Computed values

r2SCAN meta-GGA run on Mg3Zn5S8 (Pm) finished: mass per unit volume = 3.292 g/cm3, average nearest-neighbor distance ⟨dNN⟩ = 2.354 angstrom, unit-cell edge length a = 9.246 angstrom, b-axis length = 3.877 angstrom, c-axis lattice parameter = 9.252 angstrom, interaxial angle β in the conventional cell = 93.42 deg
r2SCAN meta-GGA run on Li13Sn5 (P-3m1), under uniaxial strain of -0.8% in the [1-100] direction finished: V/N = 17.9 A^3/atom [experiment: unstrained Li13Sn5 (P-3m1): volume = 18.20 Å³/atom (diffraction)]
r2SCAN meta-GGA run on rock-salt HfN (Fm-3m) finished: V/N = 11.6 A^3/atom [experiment: volume = 11.53 Å³/atom (diffraction)]
DFT (PBEsol) run on mazorite (Ba3P2O8) finished: V/N = 14.6 A^3/atom [experiment: volume = 14.54 Å³/atom (diffraction)]
DFT (PBE) run on InGa4AsSb4 (R3m), -0.5% biaxial strain in the (11-20) plane finished: calculated band-gap energy = 0.00 eV
DFT (PBEsol) run on W2Ti2Si3Ge (Pmm2) finished: DOS near EF (about ±0.2 eV) = 0.407 states/eV per atom
PET-OMAD-S (machine-learned potential) run on GeSi5C2 (Pmm2), +0.5% biaxial strain in the (001) plane finished: V/N = 14.8 A^3/atom
PET-OMat-S (machine-learned potential) run on Mn2SeTe (P-6m2), +1.2% biaxial strain in the (0001) plane finished: V/N = 21.5 A^3/atom
MS2 run on L12 Fe3Ni (Pm-3m) finished: DOS near EF (about ±0.2 eV) = 0.981 states/eV per atom, average Fermi velocity = 3.361 10⁵ m/s, spin polarisation near the Fermi level = 1.42 %, highest spin magnetic moment among all atomic sites = 1.905 μB
PET-OMat-S (machine-learned potential) run on α-Si3N4 (P31c), -1.5% biaxial strain in the (11-20) plane finished: V/N = 10.5 A^3/atom [experiment: unstrained Si3N4 (P31c): volume = 10.49 Å³/atom (diffraction)]
HSE06@PBE run on In2SeS (Pm), ordering with Pm symmetry, 61% of pairs unlike finished: calculated band-gap energy = 1.19 eV
DFT (PBEsol) run on InGa3AlAs5 (Imm2), ordering with Imm2 symmetry, 20% of pairs unlike finished: unit-cell edge length a = 4.062 angstrom, b-axis length = 4.065 angstrom, c-axis lattice parameter = 28.81 angstrom, mass per unit volume = 5.066 g/cm3, average nearest-neighbor distance ⟨dNN⟩ = 2.476 angstrom
DFT-LDA run on Cd6S5Se (P3m1) finished: enthalpy of formation = -0.64 eV/atom
vdW-DF-cx run on LiSbTe2 (R-3m), -3% biaxial strain in the (0001) plane finished: V/N = 26.7 A^3/atom
r2SCAN meta-GGA run on fcc cobalt, FM spin arrangement finished: DOS near EF (about ±0.4 eV) = 0.744 states/eV per atom, spin polarisation near the Fermi level = -66.73 %, highest spin magnetic moment among all atomic sites = 1.935 μB [experiment: Co (cubic close-packed (fcc), nanocrystalline, Fm-3m): ordered moment = 1.8 μB (film, 21.6 nm, for Co, 300 K, SQUID magnetometry)]
r2SCAN meta-GGA run on molybdenum finished: DOS near EF (about ±0.2 eV) = 0.562 states/eV per atom, average Fermi velocity = 8.282 10⁵ m/s, Hill-averaged shear modulus GH = 123.0 GPa, VRH-averaged elastic modulus E = 320.7 GPa, elastic stiffness constant C11 = 487.9 GPa, elastic stiffness constant C12 = 164.6 GPa [experiment: shear modulus = 117 GPa (297 K), Young's modulus = 324 GPa (bcc, 298 K), C11 = 460 GPa (bcc), C12 = 176 GPa (bcc)]
r2SCAN meta-GGA run on B20 CoSi (P213) finished: mass per unit volume = 6.864 g/cm3, average nearest-neighbor distance ⟨dNN⟩ = 2.293 angstrom, unit-cell edge length a = 4.383 angstrom, ⟨d⟩ from the Co site to its 7 NNs = 2.348 angstrom [experiment: density = 6.582 g/cm³ (X-ray), a = 4.447 Å (FeSi type (B20), X-ray diffraction)]
DFT (PBE) run on Li2Pt7Pd7 (Cm), +1.6% (010) biaxial strain finished: V/N = 15.3 A^3/atom
DFT (PBEsol) run on CuIn (Pm-3m) (remark: doubtful) finished: average Fermi velocity = 11.60 10⁵ m/s
DFT-LDA run on zinc germanium nitride (P21/c) finished: calculated direct band gap = 1.704 eV [experiment: ZnGeN2 (Pna21): band gap = 3.4 eV (direct)]
MACE-MPA-0 (machine-learned potential) run on Ir2PtCuAl8 (C222), under uniaxial strain of +2.4% in the [001] direction finished: V/N = 15.9 A^3/atom
DFT (PBE) run on barium iron tantalate (P4/mmm) finished: unit-cell edge length a = 4.028 angstrom, c-axis lattice parameter = 8.481 angstrom, mass per unit volume = 7.332 g/cm3, average nearest-neighbor distance ⟨dNN⟩ = 2.159 angstrom
DFT-LDA run on 1T-PtSe2 (P-3m1) finished: lowest optical-branch frequency at the BZ center (negative for an imaginary mode) = 166.2 cm^-1
DFT-LDA run on CSi2O6 (C222), under 2 GPa pressure (remark: doubtful) finished: directional harmonic mean hole mass ⟨1/mh*⟩⁻¹ = 2.342 m_e
DFT (PBEsol) run on Ta3Nb5N8 (Pm), at 16 GPa finished: calculated band-gap energy = 0.00 eV
DFT (PBEsol) run on Al3P3N8 (P-6) (remark: doubtful: it includes the strain energy of another functional's geometry) finished: enthalpy of formation = -0.85 eV/atom
LAK run on In4PAs3 (R3m) finished: conduction-band effective mass = 0.06 m_e
DFT-LDA run on B2 ZrRu (Pm-3m), +2.4% biaxial strain in the (001) plane finished: DOS near EF (about ±0.2 eV) = 0.353 states/eV per atom, average Fermi velocity = 6.324 10⁵ m/s, energy relative to the unstrained structure = 23.09 meV per atom, average in-plane stress (tensile positive) = 9.340 GPa
rSCAN run on Co3NiGe4 (R3), on the lattice of Co3NiSi4 finished: DOS near EF (about ±0.2 eV) = 0.368 states/eV per atom
WC run on In2Ga2PAs3 (Pm) finished: calculated band-gap energy = 0.00 eV
DFT (PBEsol) run on LaYNb2O8 (P2), +1.5% biaxial strain in the (100) plane finished: directional harmonic mean hole mass ⟨1/mh*⟩⁻¹ = 1.914 m_e, energy relative to the unstrained structure = 4.004 meV per atom, average in-plane stress (tensile positive) = 3.547 GPa
DFT-LDA run on OsGe (P213) finished: enthalpy of formation = 0.07 eV/atom